Calculated properties

Calculations on CaZn$_{2}$ (Imma) with HSEsol yield an isotropic shear modulus of 27.6 GPa, an isotropic Young's modulus of 69.4 GPa, an isotropic Poisson's ratio of 0.258, an elastic constant C11 of 116 GPa, an elastic constant C12 of 11.4 GPa and an elastic constant C13 of 31.6 GPa.

Calculations on YB$_{6}$ (Pm-3m) with MS2 yield an isotropic shear modulus of 83.7 GPa, an isotropic Young's modulus of 218 GPa, an isotropic Poisson's ratio of 0.300, an elastic constant C11 of 488 GPa, an elastic constant C12 of 27.8 GPa and an elastic constant C13 of 27.8 GPa. Measurements on YB6 (Pm-3m) find a Young's modulus of 383 GPa.

With BEEF-vdW, we obtain for fluorite-type SrCl$_{2}$ an isotropic shear modulus of 12.2 GPa, an isotropic Young's modulus of 32.5 GPa, an isotropic Poisson's ratio of 0.327, an elastic constant C11 of 64.4 GPa, an elastic constant C12 of 14.9 GPa and an elastic constant C13 of 14.9 GPa. When it is measured, the shear modulus is 16.1 GPa (fluorite), the Poisson's ratio is 0.313 (fluorite, single crystal, 300 K, isotropic Hill average from single-crystal elastic constants, ultrasonic pulse), the C11 is 68 GPa (fluorite, single crystal, 300 K, ultrasonic) and the C12 is 16.4 GPa (195 K, ultrasonic pulse echo).

Calculations on hcp Tm with B3LYP yield an isotropic shear modulus of 28.9 GPa, an isotropic Young's modulus of 71.2 GPa, an isotropic Poisson's ratio of 0.230, an elastic constant C11 of 89.9 GPa, an elastic constant C12 of 30.5 GPa and an elastic constant C13 of 19.7 GPa. Experimentally, it has a shear modulus of 30.5 GPa (CRC handbook value), a Young's modulus of 75.8 GPa, a Poisson's ratio of 0.213 (hcp), a C11 of 92.5 GPa (ultrasonic velocities at room temperature) and a C12 of 33.5 GPa (ultrasonic velocities at room temperature).

With LAK, we obtain for layered LiCoO2 (R-3m) an isotropic shear modulus of 96.7 GPa, an isotropic Young's modulus of 241 GPa, an isotropic Poisson's ratio of 0.247, an elastic constant C11 of 394 GPa, an elastic constant C12 of 99.0 GPa and an elastic constant C13 of 64.8 GPa. Experiment gives it a shear modulus of 80 GPa (pulse-echo ultrasound), a Young's modulus of 198 GPa (pulse-echo ultrasound) and a Poisson's ratio of 0.24 (pulse-echo ultrasound).

Calculations on AlSb (F-43m) with r2SCANh yield an isotropic shear modulus of 33.7 GPa, an isotropic Young's modulus of 84.5 GPa, an isotropic Poisson's ratio of 0.254, an elastic constant C11 of 88.8 GPa, an elastic constant C12 of 41.6 GPa and an elastic constant C13 of 41.6 GPa. As measured, it has a shear modulus of 33 GPa (polycrystal, 298 K), a Young's modulus of 83 GPa (polycrystal, 298 K), a Poisson's ratio of 0.33 (zincblende), a C11 of 89.39 GPa (sphalerite, 300 K, ultrasonic wave propagation) and a C12 of 43.41 GPa (zinc blende, 300 K).

Calculations on Sr(NO3)2 (Pa-3) with LDA yield an isotropic shear modulus of 17.1 GPa, an isotropic Young's modulus of 45.6 GPa, an isotropic Poisson's ratio of 0.335, an elastic constant C11 of 59.5 GPa, an elastic constant C12 of 39.2 GPa and an elastic constant C13 of 39.2 GPa. In the lab, it shows a shear modulus of 11.5 GPa (293 K, Hill average of single-crystal elastic constants), a Young's modulus of 30.9 GPa (293 K, Hill average of single-crystal elastic constants), a Poisson's ratio of 0.302 (298 K, Hill average of single-crystal elastic constants), a C11 of 42.55 GPa (293 K, ultrasonic) and a C12 of 29.46 GPa (298 K).

With HSE06, we obtain for B1 TaC an isotropic shear modulus of 248 GPa, an isotropic Young's modulus of 602 GPa, an isotropic Poisson's ratio of 0.216, an elastic constant C11 of 801 GPa, an elastic constant C12 of 130 GPa and an elastic constant C13 of 130 GPa. Measurements on it find a shear modulus of 220 GPa (B1, 300 K), a Young's modulus of 560 GPa, a Poisson's ratio of 0.24 (face centered cubic), a C11 of 595 GPa (B1, single crystal, ultrasonics) and a C12 of 150 GPa (B1, single crystal, neutron data).